Simulation summary

formula	symmetry	lab value	method	volume [Å3/atom]
PuNi₄	C2/m	volume = 13.89 Å³/atom (diffraction)	r²SCAN	13.6
C4H7N3O2	P21/c	volume = 8.87 Å³/atom (293 K, diffraction)	r2SCAN+rVV10	8.3
Sc3Co6P5	Pmmn	-	r²SCAN	12.8
CoSc₂IrO₈	Cmmm	-	r2SCAN+U	11.3
KTlBeCl₄	P2₁/m	-	r2SCAN+rVV10	25.3
SrTe2O6	P312	-	r²SCAN	15.4
Y₆ZnSi₂S₁₄	P3	-	r²SCAN	20.7
Li₄Cr₃Nb₂V₃O₁₆	Cm	-	r2SCAN+U	10.2
Ra3Tc2O9	R-3m	-	r²SCAN	14.7
NbPd₄Au₃	I4/mmm	-	r²SCAN	16.1
LaPdPO	P4/nmm	-	r²SCAN	17.9
Au2PoS	Cm	-	r2SCAN+rVV10	24.4
ScZrIn₆	P4/mmm	-	r²SCAN	22.5
Pt₃AuZn₆	P2₁/m	-	r²SCAN	14.5
ordered Sn₀.₅Si₀.₅F₃	Fm3̄m	-	r²SCAN	17.1
Fe₂RhCu	Cmmm	-	r²SCAN	12.7